Compound & Space group & System & Method & Remark & Result & experiment \\
\hline
hexagonal Co$_3$Si & #194 & +3% strain along the [1$\bar{1}$00] axis, no transverse cell relaxation & GFN1-xTB (tight binding) & - & energy relative to the unstrained structure 9.481 meV per atom; uniaxial stress (tension positive) 8.328 GPa & - \\
HfZrTaNbSn2 & Ama2 & - & r2SCAN & - & mean atomic volume 21 Å^3/atom & - \\
cubic Ta$_3$Ti & #225 & - & PBEsol & - & cell parameter a 6.519 Å; theoretical density 14.16 g/cm³; mean NN distance 2.823 Å & - \\
trigonal BaNbO$_6$Sb & #149 & - & PBEsol & - & mean atomic volume 16 Å^3/atom & - \\
LTO CuLa$_2$O$_4$ & - & -1% (001) biaxial strain & PBEsol & - & electronic DOS in a window of about ±0.4 eV centered on the Fermi energy 0.162 states/eV per atom; energy relative to the unstrained structure 2.010 meV per atom; mean biaxial stress (tension positive) -2.196 GPa & - \\
tetragonal AgCaPb$_2$Pd & #119 & - & PET-OMat-S (machine-learned potential) & without LO-TO splitting & highest-frequency Γ mode without LO–TO splitting 144 1/cm & - \\
rhombohedral Bi$_2$InTe$_4$ & #166 & R$\bar{3}$m atomic arrangement with 20% mixed pairs & HSE06+D3(BJ) & - & calculated band-gap energy 0.0 eV & - \\
tetragonal Al$_5$CuRu$_4$ & #123 & uniaxially strained by +3% along [100] & r2SCAN & - & unit cell dimension c 14.45 Å; theoretical density 7.484 g/cm³; mean NN distance 2.566 Å; distance from copper to the closest atom in its first coordination shell 2.622 Å; maximum distance from Cu to its first-shell neighbors 3.105 Å; average lateral strain -0.933 % & - \\
CTe2 & Pbcn & at 1 GPa & r2SCAN+D3(BJ) & without LO-TO splitting & highest-frequency Γ mode without LO–TO splitting 1128 1/cm & - \\
beta-GaS & #194 & uniaxially strained by +1.5% along [11$\bar{2}$0] & r2SCAN+D3(BJ) & - & mean atomic volume 22 Å^3/atom & unstrained GaS (P63/mmc): volume = 21.57 Å³/atom (diffraction) \\
WSe2 & P-6m2 & - & rev-vdW-DF2 & - & electron effective mass m* 0.58 m_0 & - \\
monoclinic Ni$_3$PdSn$_3$ & #8 & - & r2SCAN & - & heat of formation -0.2 eV/atom & - \\
VCr5RhNi & Pmm2 & - & PBEsol & - & heat of formation 0.0 eV/atom & - \\
tetragonal ordered Cd$_{0.25}$Hg$_{0.75}$Te & #121 & +2% (100) biaxial strain & HISS+SOC & - & mean atomic volume 35 Å^3/atom & - \\
orthorhombic ordered In$_{0.6}$Al$_{0.4}$P$_{0.6}$Sb$_{0.4}$ & #44 & - & GW (G0W0@HSE06) & - & calculated band-gap energy 1.3 eV & - \\
orthorhombic B$_2$Ir$_2$Sr & #70 & +1.5% (001) biaxial strain & PET-OMAD-S (machine-learned potential) & - & energy relative to the unstrained structure 4.868 meV per atom; mean biaxial stress (tension positive) 2.785 GPa & - \\
monoclinic C$_4$H$_6$ & #12 & -0.75% (001) biaxial strain & HSE06+D3(BJ) & doubtful & harmonic mean of the directional hole effective masses 1.252 m_0 & - \\
Sr5BiPO2 & Cm & - & HSEsol & - & strong optical absorption onset E$_{onset}$ at 10 μm⁻¹ 2.286 eV; reflectivity R(λ = 589 nm) 27.93 %; optical constant n at 589 nm 3.213; extinction coefficient k at 589 nm 0.288; optical constant n at 193 nm 1.383; extinction coefficient k at 193 nm 1.371 & - \\
Np & P4/nmm & - & r2SCAN & - & mean atomic volume 18 Å^3/atom & Np (Pnma): volume = 19.22 Å³/atom (diffraction) \\
tetragonal ordered Mg$_{0.4}$Hg$_{0.6}$Te & #119 & +1.6% (001) biaxial strain & HSE06 & - & mean atomic volume 35 Å^3/atom & - \\
SnGeC10 & P3m1 & - & PBEsol & - & mean atomic volume 9 Å^3/atom & - \\
orthorhombic Ni$_6$TaV & #25 & +2.4% (010) biaxial strain & SOGGA & - & mean atomic volume 12 Å^3/atom & - \\
rhombohedral NiRu$_3$Si$_4$ & #146 & - & PBEsol & - & theoretical density 7.902 g/cm³; mean NN distance 2.384 Å; cell parameter a 6.509 Å; unit cell dimension c 8.149 Å; average distance from the Ru site to its 13 nearest neighbors 2.658 Å & - \\
Cs2PdF3Br & Amm2 & - & r2SCAN & - & mean atomic volume 26 Å^3/atom & - \\